## MgLaNO (Pca21), neutral Mg-on-La antisite, 32-atom cell
r2SCANh results
calculated maximum gap around the Fermi energy: 2.130 eV
calculated ε(lowest unoccupied) − ε(highest occupied): 0.000 eV
highest spin magnetic moment among all atomic sites: 0.248 μB

## yttrium ruthenium oxide (Y₃RuO₆) (R3̄, no. 148), neutral interstitial Cu, simulation box of 40 atoms
HSE results
remark: doubtful
calculated maximum gap around the Fermi energy: 1.054 eV

## yttrium bismuth oxide (YBiO₃) (C2/c, no. 15), Bi-site Zn, substituted fraction x = 1/8
GGA-PBEsol results
calculated maximum gap around the Fermi energy: 2.440 eV
calculated ε(lowest unoccupied) − ε(highest occupied): 0.290 eV
measured: YBiO3 (defective fluorite-type cubic, Fm-3m): smallest direct gap = 3.6 eV (film, spectroscopic ellipsometry and optical transmission)

## calcium magnesium oxide (Ca₃MgO₄) (Cmmm, no. 65), O-site S (next to 5 Ca and 1 Mg), substituted fraction x = 1/16
r²SCAN results
calculated maximum gap around the Fermi energy: 4.061 eV
calculated ε(lowest unoccupied) − ε(highest occupied): 4.061 eV

## delafossite copper(I) gallium oxide
CAM-B3LYP results
calculated maximum gap around the Fermi energy: 5.895 eV
calculated ε(lowest unoccupied) − ε(highest occupied): 5.895 eV
measured: band gap = 2.55 eV (powder, optical absorption)

## AcHgO₆I (P312, no. 149)
sX-LDA results
calculated maximum gap around the Fermi energy: 3.083 eV
calculated ε(lowest unoccupied) − ε(highest occupied): 3.083 eV

## Cd₄SSeTe₂ (Pmm2, no. 25)
HSE06@PBE results
calculated maximum gap around the Fermi energy: 1.300 eV
calculated ε(lowest unoccupied) − ε(highest occupied): 1.300 eV

## Ga₃NP₂ (Imm2, no. 44), neutral Ga vacancy defect (next to 2 N and 2 P), simulation box of 30 atoms
r2SCAN+D3(BJ) results
calculated maximum gap around the Fermi energy: 0.504 eV
calculated ε(lowest unoccupied) − ε(highest occupied): 0.000 eV

## AlB₂N₃ (Pm, no. 6), neutral N interstitial, simulation box of 48 atoms
HSE results
remark: doubtful
calculated maximum gap around the Fermi energy: 2.558 eV

## LiHFeAsO5 (P-1)
SCAN0 results
remark: not the ground state
calculated maximum gap around the Fermi energy: 4.796 eV
calculated ε(lowest unoccupied) − ε(highest occupied): 4.796 eV
highest spin magnetic moment among all atomic sites: 4.371 μB

## Ca₂B₂SiO₇ (P4̄2₁m, no. 113), Ca-site Bi, substituted fraction x = 1/8
r²SCAN results
remark: doubtful: the cell isn't fully relaxed
calculated maximum gap around the Fermi energy: 3.511 eV
calculated ε(lowest unoccupied) − ε(highest occupied): 1.284 eV

## Si₈Ge₃Sn₅ (P1, no. 1)
HSE results
calculated maximum gap around the Fermi energy: 0.630 eV
calculated ε(lowest unoccupied) − ε(highest occupied): 0.630 eV

## magnesium mercury zinc telluride (MgHgZn₂Te₄) (P3m1, no. 156), neutral antisite Zn on the Hg sublattice, simulation box of 32 atoms
HSE results
calculated maximum gap around the Fermi energy: 1.526 eV
calculated ε(lowest unoccupied) − ε(highest occupied): 1.526 eV

## magnesium cadmium zinc sulfide (Mg₃Cd₂ZnS₆) (P3m1, no. 156), neutral Zn vacancy defect, simulation box of 48 atoms
r2SCAN+D4 results
calculated maximum gap around the Fermi energy: 2.300 eV
calculated ε(lowest unoccupied) − ε(highest occupied): 0.000 eV

## NaAuO₂ (sodium aurate) (Cmcm, no. 63), Au-site Co, substituted fraction x = 1/8
HSE results
calculated maximum gap around the Fermi energy: 2.853 eV
calculated ε(lowest unoccupied) − ε(highest occupied): 2.853 eV
total magnetic moment per cell: 2 μB
highest spin magnetic moment among all atomic sites: 1.796 μB

## Cd₃ZnSeTe₃ (Pm, no. 6)
HSE results
calculated maximum gap around the Fermi energy: 1.531 eV
calculated ε(lowest unoccupied) − ε(highest occupied): 1.531 eV